First-principles data

Calculations on Bi2Sb2Se3TeS2 in Pm with PET-MAD-S 1.6+D3(BJ) (machine-learned potential) yield an atomic volume of 28.0 A^3/atom. Calculations on CGe2Si in P3m1 with DFT (LDA) yield an electronic DOS in a window of about ±0.4 eV centered on the Fermi energy of 0.136 states/eV per atom. With rigid-ion Morse (force field), we obtain for O7Sc2Ti2 in C2/m an atomic volume of 13.2 A^3/atom. Calculations on Sb substituting for Te (site 2 of 3) in Cd4SeTe3 in P3m1 (16.7% Sb) with DFT-HSE06 yield a theoretical gap between the highest occupied and lowest unoccupied levels of 0.000 eV. With DFT-PBEsol, we obtain for the Co3Fe (100) surface in P2/m (film 8.4 angstroms in thickness) an electronic DOS in a window of about ±0.2 eV centered on the Fermi energy of 1.125 states/eV per atom, a spin polarization ratio near the Fermi energy of -68.21 % and a largest atomic spin magnetic moment of 2.822 Bohr magnetons. With DFT-PBE, we obtain for Ga substituting for Hg (site 3 of 6) in Hg2SSe in P3m1 (1 in 18) (remark: doubtful: it includes the strain energy of another functional's geometry) an energy of substitution of -0.82 eV. Calculations on Li_{i}[0] in CdMoO6Sn in P312 (27-atom simulation cell) with DFT-PBE (remark: doubtful) yield a total spin moment per cell of 0.333 Bohr magnetons and a largest atomic spin magnetic moment of 0.097 Bohr magnetons. Calculations on the AlLiO2 (001) surface in P41212 (film 7.8 angstroms in thickness) with DFT-HSE06 yield a theoretical bandgap energy of 5.40 eV. In experiments on TaAl (phase not stated), the band gap is 0 eV (metallic, no gap). Calculations on TaAl in Cmmm with DFT-PBE yield a theoretical bandgap energy of 0.00 eV. Calculations on the (010) surface of NbWCN in Cm (4.4 Å film) with DFT (LDA) yield a theoretical bandgap energy of 0.00 eV. Calculations on an isolated sheet of Br3Cr in R-3 (2-layer slab) with DFT-r2SCAN yield a CBM depth below vacuum of 4.85 eV. Measurements on HgS (phase not stated) find an ionisation energy of 5.9 eV (photoelectric threshold). Calculations on the β-HgS (110) surface (film 4.2 angstroms in thickness) with PBEsol+D3(BJ) yield a VBM depth below vacuum of 5.61 eV. In experiments on GaAlO3 (alloy, R-3c), the band gap is 6.45 eV (film, XPS energy-loss onset). Calculations on monoclinic GaAlO3 in C2/m with DFT-PBEsol yield a theoretical minimum vertical band gap of 3.515 eV. In the lab, Cd0.5Zn0.5S0.5Se0.5 (wurtzite, P63mc) shows a band gap of 2.43 eV (film, 300 K, optical transmission). Calculations on Zn_{Cd}[0] in CdSSeZn in Pmm2 (+0.75% biaxial strain in the (100) plane ({100} in the parent tetragonal cell), 32-atom supercell) with HSE06@PBE yield a theoretical largest spacing between adjacent energy levels near the Fermi level of 1.856 eV and a theoretical gap between the highest occupied and lowest unoccupied levels of 1.856 eV. With DFT-r2SCAN, we obtain for the AsBiNi2 (11-20) surface in P-6m2 (film 3.8 angstroms in thickness) a ⟨d_NN⟩ of 2.363 Å, a vertical distance between the film's topmost and bottommost nuclei of 2.826 Å and a minimum nearest-neighbour distance of 2.292 Å. With DFT-PBEsol, we obtain for Fe5Co2Ni3 in P2/m a net magnetization of 1.73 μB per atom. Calculations on ordered Sn0.25Si0.75 in C2/m with DFT-PBE yield an electronic DOS in a window of about ±0.4 eV centered on the Fermi energy of 0.191 states/eV per atom. With DFT-HSE06, we obtain for the Hg3MgTe5Zn (100) surface in Imm2 (film 9.1 angstroms in thickness) a CBM depth below vacuum of 3.83 eV. With DFT-PBEsol, we obtain for the L12 MnPt3 (111) surface (film 11.3 angstroms in thickness) (remark: doubtful: it includes the strain energy of another functional's geometry) a surface energy of 2.01 J m⁻². Calculations on Si_{In} (site 2 of 3) in ordered Ga0.5In1.5O3 in R3 (1 in every 12 substituted) with DFT (LDA) (remark: doubtful: it includes the strain energy of another functional's geometry) yield an energy of substitution of -1.85 eV. With DFT-PBE, we obtain for the (100) surface of Ga5AsSb4 in Imm2 (6.5 Å film) a CBM depth below vacuum of 4.48 eV. Calculations on an isolated sheet of GaInSeTe in R3m (1 monolayer) with PBE+D3(BJ) yield a hole conductivity effective mass (directional harmonic mean) of 3.606 mₑ. Calculations on K9Te3HF2 in P-3m1 with PBE0 yield a theoretical bandgap energy of 4.41 eV. With BLYP, we obtain for the SiTi (100) surface in Cmmm (film 7.3 angstroms in thickness) an electronic DOS in a window of about ±0.2 eV centered on the Fermi energy of 0.721 states/eV per atom.